According to DFT (PBEsol), AlPO4 (space group I-4) (+2.4% uniaxial strain along [110]) has a c-axis lattice parameter of 7.379 Å, a ρ of 2.093 g/cm3, an average nearest-neighbour interatomic distance of 1.567 Å, a d_min(O–first shell) of 1.532 Å, a longest O–neighbour distance in the first coordination sphere of 1.533 Å and a ⟨ε_⊥⟩ of -0.062 %. Experiment gives unstrained AlPO4 (berlinite, P3121) a density of 2.62 g/cm³ (calculated from X-ray cell).

According to PBE+D3(BJ), VCl2 (space group C2/m, No. 12) (biaxially strained by -1% in the (001) plane) (remark: doubtful) has a m_e* of 1.69 m_e.

At the SCAN level, a sheet of Bi2Te2Se (+1.6% biaxial strain in its plane) shows a m_e* of 0.09 m_e.

According to vdW-DF, K2NiF4-type Sr2MnO4 has a mean atomic volume of 14 Å³ per atom. Experiment gives Sr2MnO4 (I4/mmm) a volume of 12.80 Å³/atom (diffraction).